Computed values

| compound | symmetry | case | method | remark | result | observed |
|---|---|---|---|---|---|---|
| trigonal BaGe₄O₉ | P321 | biaxially strained by +0.8% in the (112̄0) plane | r2SCAN+rVV10 | - | volume 13.3 Å³ per atom | unstrained BaGe4O9 (P3): volume = 13.17 Å³/atom (diffraction) |
| monoclinic C₂CuN₂Se₂ | C2/m | - | r2SCAN+D3(BJ) | - | density 3.667 g/cm³; mean distance to the nearest neighbour 1.537 Å; lattice constant a 12.14 Å; lattice constant b 3.540 Å; lattice constant c 5.795 Å; β of the conventional cell 95.83 ° | - |
| Sb4Te3 | R-3m | +2.4% uniaxial strain along [0001] | r2SCAN+D3(BJ) | - | volume 32.5 Å³ per atom | unstrained Sb4Te3 (R-3m): volume = 31.50 Å³/atom (293 K, diffraction) |
| triclinic C₆F₈O₄ | P1̄ | -3% [100] uniaxial strain | r2SCAN+D3(BJ) | doubtful | electron effective mass 4.43 electron masses | - |